r2SCAN+rVV10 gives TcO3F (P21) a volume of 14.1 Å³ per atom. In the lab, TcO3F (P21/c) shows a volume of 13.40 Å³/atom (158 K, diffraction). r2SCAN gives LiPdZn (Cmmm) a volume of 13.9 Å³ per atom. r2SCAN+rVV10 predicts that Cu3VSe4 (P-43m, #215) has a volume of 21.2 Å³ per atom. r2SCAN gives GdY2Zn3 (P4/mmm, #123) a volume of 22.8 Å³ per atom. r2SCAN gives ZrOSe (P4/nmm, #129) a volume of 17.7 Å³ per atom. r2SCAN+rVV10 predicts that ZnTe (F-43m) has a volume of 28.1 Å³ per atom. Measurements on it find a volume of 28.08 Å³/atom (diffraction). r2SCAN gives NpBi2 (Cmmm, #65) a volume of 30.7 Å³ per atom. r2SCAN+D4 predicts that LuTeBr (P2_1/m, #11) has a volume of 34.3 Å³ per atom. vdW-DF-cx predicts that Ba3O(OH)4 (R-3m) has a volume of 15.8 Å³ per atom. PBE gives CaC2-type LuC2 a volume of 12.8 Å³ per atom. r2SCAN gives ThIrGa3 (I4mm) a volume of 19.3 Å³ per atom. r2SCAN gives Ca3Y2O6 (C2, #5) a volume of 14.9 Å³ per atom.